With r2SCAN, we obtain for cubic Ti₃Sn (Pm-3m) a density of states within about 0.4 eV of the Fermi energy of 1.350 states/eV per atom. Calculations on rhombohedral CaNi₄O₈ (R-3m) (-0.5% strain applied along the [0001] axis) with PBEsol+SOC yield a density of states within about 0.4 eV of the Fermi energy of 0.574 states/eV per atom, a max. atomic spin moment ms of 1.302 μ_B and a magnitude of the largest atomic orbital magnetic moment of 0.099 μ_B. With r2SCAN, we obtain for cubic ordered Ga₀.₂₅Al₀.₇₅N (P-43m) ((111)-plane biaxial strain: -0.75%) a lattice parameter a of 4.383 Å, a volumetric mass density of 4.076 g/cc, an average nearest-neighbor distance ⟨dNN⟩ of 1.889 Å, a distance from nitrogen to the closest atom in its first coordination shell of 1.881 Å, a distance from nitrogen to the furthest atom in its first coordination sphere of 1.948 Å and a strain component in the direction normal to (111) of 0.283 %. Calculations on cubic HfAg₂In (Fm-3m) with PET-OMAD-S (machine-learned potential) yield a volume of 18.6 Å³ per atom. With r2SCAN, we obtain for alpha-gallium oxide (R-3c) a lattice parameter a of 4.985 Å, a c lattice constant of 13.44 Å, a volumetric mass density of 6.457 g/cc, an average nearest-neighbor distance ⟨dNN⟩ of 1.925 Å, a distance from oxygen to the closest atom in its first coordination shell of 1.925 Å and a distance from oxygen to the furthest atom in its first coordination sphere of 2.073 Å. When it is measured, a = 4.982, c = 13.433 Å (powder) and the density is 6.44 g/cm³ (corundum, calculated from unit cell). Calculations on Li2CdSiSeSTe2 (Cm) with r2SCAN+D3(BJ) yield a Γ-point frequency of the computational cell's topmost phonon branch of 474.2 cm⁻¹ and an E_mix (ref. Li₂CdSiSe₂Te₂ and Li₂CdSiS₂Te₂, both Fmm2) of -1.337 meV/atom. With r2SCAN+D3(BJ), we obtain for monoclinic ordered Ga₂Se₀.₅S₂.₅ (Cm) a theoretical VBM–CBM gap of 1.84 eV. With LDA, we obtain for orthorhombic Cs₃Au₂Br (Immm) a lowest zone-center optical phonon frequency (negative if imaginary) of 23.61 cm⁻¹.